Computed values

At the PBEsol+DMFT level, ZrTiSe2H2Br2 [R3m] (-2.25% biaxial strain in the (0001) plane) shows a calculated band gap of 1.2 eV.

According to r2SCANh, Ga4Al2PSb5 [R3] (-3% biaxial strain in the (10-10) plane) has a calculated smallest direct gap of 0.636 eV.

At the RS-DDH level, YWN3 [Pmc21] shows a calculated band gap of 2.3 eV.

According to DFT-LDA, SrMnZn3 [Pm-3m] (remark: not the ground state) has a magnetic moment of 0.0 μB per atom.

According to OFR2, ZnIn2 [Fm-3m] (remark: doubtful) has a mean Fermi velocity of 13.30 10⁵ m/s.

At the EV93 level, Hf2Ge [I4/mcm] shows a density of states within about 0.2 eV of the Fermi level of 0.382 states/eV per atom.

Experiment gives ZrSi (Cmcm) a volume of 17.49 Å³/atom (diffraction). According to r2SCAN+rVV10, zirconium monosilicide (ZrSi) [Cmmm] has a volume of 18 Å³ per atom.

At the DFT-LDA level, Cs2NaNbOF5 [I4mm] (+0.5% uniaxial strain along [110]) shows a calculated band gap of 0.0 eV.